Mg6SiGe2 (001) surface [Immm, No. 71], film 20.2 angstroms in thickness; PBE; ionization potential: 3.65 eV
tetragonal MoO2 (001) surface, film 4.7 angstroms in thickness; RPBE (remark: doubtful: the cells may differ in a second way, such as a distortion that only some of them made, so their differences needn't come from the stated change); net magnetic moment μ: 0.01 Bohr magnetons per atom
In2AlAs2Sb (11-20) surface [P3m1, No. 156], film 4.3 angstroms in thickness; PBEsol; electron affinity (EA): 3.69 eV
TiW3Al2C2 [P3m1, No. 156]; PBEsol; DOS near EF (about ±0.4 eV): 0.446 states/eV per atom
CdCl2 [R-3m, No. 166], 2D sheet, 3 layers thick; PBE+D3(BJ); ionization potential: 7.96 eV
CsAsF6 [R-3, No. 148]; PET-OMAD-S (machine-learned potential); atomic volume: 17.8 Å³/atom
shandite-type Co3InSnS2, Bi substitutional on Sn (Bi_Sn), 1 out of 4; LDA (remark: doubtful: it includes the strain energy of another functional's geometry); substitution energy E_sub: 0.93 eV
WMo3Se2Te6 [P-6m2, No. 187], P substitutional on Se (P_Se), 1 out of 6; rev-vdW-DF2; a: 3.481 Å; unit cell dimension c: 27.27 Å; mean dopant-site bond length (CN = 3): 2.432 Å; per-atom volume change ΔV/V0: -1.030 %
TaMo2SnSe8 [P-6m2, No. 187]; LDA; DOS near EF (about ±0.4 eV): 0.363 states/eV per atom
Cr2Si2Te5S, 2D sheet; PBE (remark: doubtful); ionization potential: 5.18 eV
WMoSe2S2 [P3m1]; HSE06@PBE; calculated largest gap near EF: 1.077 eV; calculated energy of the lowest unoccupied state relative to the highest occupied state: 1.077 eV; vs expt.: WMoSe2S2 (alloy, P63/mmc): optical gap = 1.74 eV (nanostructure, UV-Vis absorbance)
TiSe (100) surface [Pnma, No. 62], film 16.0 angstroms in thickness; RPBE (remark: doubtful: the cells may differ in a second way, such as a distortion that only some of them made, so their differences needn't come from the stated change); WF: 4.59 eV
HfWN2 (11-20) surface [P-6m2, No. 187], film 5.9 angstroms in thickness; PBEsol; DOS near EF (about ±0.2 eV): 0.669 states/eV per atom
NbMoCo6 [P-6m2, No. 187], Au substitutional on Co (Au_Co) (site 2 of 2), 1 out of 18; r²SCAN; DOS near EF (about ±0.4 eV): 0.698 states/eV per atom; spin polarisation of the electronic states near the Fermi level: -13.82 %; net spin magnetic moment per cell: 10.97 μB; largest local magnetic moment (spin contribution): 1.047 μB
CdSnP2 [R3m, No. 160], Ag substitutional on Cd (Ag_Cd), 1 out of 7; PBEsol; substitution energy E_sub: 0.66 eV
Fe3Ga, (111) film, about 8 Å thick, with Mn for the outermost Fe; PBE; nearest-neighbor distance averaged over all atoms: 2.574 Å; distance between the outermost atomic planes: 6.582 Å; minimum distance d_min from a substitution site to any atom in the rest of the slab: 2.592 Å